Calculations on trigonal LaPt2ZnSi2 (P-3m1) with HSE06 yield a computed band gap Eg of 0.00 eV. With HISS, we obtain for tetragonal ordered Sn0.2Si0.8 (I-4m2) a computed band gap Eg of 0.97 eV. Calculations on fluorite-type cobalt disilicide (Fm-3m) with HSEsol yield a computed band gap Eg of 0.00 eV. With HSE06, we obtain for WPd2 (Immm) (+3% biaxial strain in the (001) plane) a computed band gap Eg of 0.00 eV. With HSE06, we obtain for GeBi2Te4 (R-3m) (-1.5% uniaxial strain along [0001], other dimensions held) a computed band gap Eg of 0.92 eV. Experimentally, unstrained GeBi2Te4 (R-3m) has a band gap of 0.2 eV. With PBEsol+DMFT, we obtain for half-Heusler ScPdSb (ε_biax = +1% in the (001) plane) a computed band gap Eg of 0.00 eV. Measurements on unstrained ScPdSb (F-43m) find a band gap of 0.23 eV. With HSE06+D3(BJ), we obtain for rhombohedral MgTe (magnesium telluride) (R-3m) (ε_biax = +1% in the (0001) plane) a computed band gap Eg of 2.43 eV. In the lab, unstrained MgTe (phase not stated) shows a band gap of 3.6 eV. Calculations on tetragonal Zr6WPt (I4/mmm) (under uniaxial strain of -1.6% in the [110] direction) with HSE06 yield a computed band gap Eg of 0.00 eV. Calculations on SrPt2ZnMg (I-4m2) with LDA yield a computed band gap Eg of 0.00 eV. With LDA, we obtain for LiNbO3-type ZnTiO3 (R3c) (+0.8% uniaxial strain along [1-100]) a computed band gap Eg of 2.80 eV. As measured, unstrained ZnTiO3 (R-3) has a band gap of 3.1 eV. With r2SCAN, we obtain for monoclinic NbV2Zn3 (C2/m) (in the NbV2Al3 lattice) a computed band gap Eg of 0.00 eV. Calculations on orthorhombic calcium titanium oxide with HSE06 yield a computed band gap Eg of 3.95 eV. When it is measured, the band gap is 3.6 eV (approximate). Calculations on rhombohedral SnGeS3 (R-3) with GW (G₀W₀@r2SCAN) yield a computed band gap Eg of 0.83 eV. When SnGeS3 (monoclinic) is measured, the band gap is 2.23 eV. With r2SCAN+SOC, we obtain for tetragonal LiIn3Sb2Te2 (P-4m2) a computed band gap Eg of 0.37 eV. With DD-r2SCANH, we obtain for delafossite LaCuO2 (R-3m) a computed band gap Eg of 4.45 eV. Calculations on rhombohedral SrBi2O4 (R-3m) (under uniaxial strain of +1.5% in the [11-20] direction) with CAM-B3LYP yield a computed band gap Eg of 5.76 eV. Calculations on TaNiGa (P-62m) with HSE06 yield a computed band gap Eg of 0.00 eV. With HSE06, we obtain for MgCd4SeTe4 (Imm2) a computed band gap Eg of 1.71 eV. Calculations on tetragonal Ba2GeO4 (barium orthogermanate) (I4/mmm) with LDA yield a computed band gap Eg of 2.43 eV. With HSE06, we obtain for LaZn2GaGe (Imm2) a computed band gap Eg of 0.00 eV. Calculations on TaTiN2 (Pmma) (on the lattice of TaMoN2) with optB86b-vdW yield a computed band gap Eg of 0.00 eV. With HSE06, we obtain for monoclinic Sc4SbTe4 (C2/m) a computed band gap Eg of 0.00 eV. With r2SCAN+D3(BJ)-ATM, we obtain for monoclinic CaZn3Se4 (Pm) a computed band gap Eg of 1.83 eV. With HSE06, we obtain for rhombohedral Sr2BiSbO6 (R-3) a computed band gap Eg of 3.37 eV. Calculations on trigonal MgHg2Zn3S6 (P3m1) with r2SCAN yield a computed band gap Eg of 1.23 eV. With r2SCAN, we obtain for orthorhombic LaYPtCu (Amm2) (in the LaYPtPd lattice) a computed band gap Eg of 0.00 eV. With LDA, we obtain for cubic Mg6HfO8 (Fm-3m) a computed band gap Eg of 4.30 eV. With r2SCAN+SOC, we obtain for orthorhombic ordered W0.5Mo0.5PtAl2 (Pmmm) a computed band gap Eg of 0.00 eV. With PBEsol+DMFT, we obtain for Ru2Co (C2/c) a computed band gap Eg of 0.00 eV. Calculations on Y2Au2Zn (Cmmm) with rev-vdW-DF2 yield a computed band gap Eg of 0.00 eV. With HSE06, we obtain for orthorhombic ordered Si0.5Ge0.5 (Imm2) (ε_biax = -1.6% in the (001) plane) a computed band gap Eg of 0.49 eV. When Si0.5Ge0.5 (alloy, amorphous) is measured, the optical gap is 1.43 eV (film, hydrogenated a-Si,Ge:H, about 50 at.% Ge, magnetron sputtered, Tauc plot). Calculations on orthorhombic TlVTe3 (C2221) with vdW-DF-cx yield a computed band gap Eg of 0.00 eV.